SrP3 (C2/m) by DFT-HSE06 => theoretical minimum direct band gap 0.32 eV
Cd4AsSe2Cl (Pm) by DFT-HSE06 => theoretical minimum direct band gap 0.69 eV
K2NiTe2 (Immm) by DFT-HSE06 => theoretical minimum direct band gap 2.24 eV
NaHg2AlBr6 (P1) by DFT-HSE06 => theoretical minimum direct band gap 4.05 eV
RhReAs2Te2 (P21212) by DFT-HSE06 => theoretical minimum direct band gap 0.43 eV, bandgap calculated with spin–orbit coupling (SOC) 0.36 eV
K3AgCl2 (P-3m1) by DFT-HSE06 => theoretical minimum direct band gap 1.94 eV
AgSb2Se3Br (P21/m) by DFT-r2SCAN => theoretical minimum direct band gap 0.85 eV
CsSnCl3 (Cmcm) by DFT-HSE06 => theoretical minimum direct band gap 3.19 eV [measured: CsSnCl3 (cubic perovskite, Pm-3m): band gap = 2.83 eV (powder, 300 K, UV-visible diffuse reflectance)]
GeSe (Pnma) by DFT-HSE06 => theoretical minimum direct band gap 1.34 eV [measured: GeSe (orthorhombic layered, Pnma): smallest direct gap = 1.21 eV (300 K, photoreflectance)]
SbPO4 (P21/m) by DFT-HSE06 => theoretical minimum direct band gap 5.61 eV
Li2CoRhO4 (P2/m) by DFT-PBEsol => theoretical minimum direct band gap 0.92 eV
Na2PdP2 (Cmcm) by DFT-HSE06 => theoretical minimum direct band gap 1.06 eV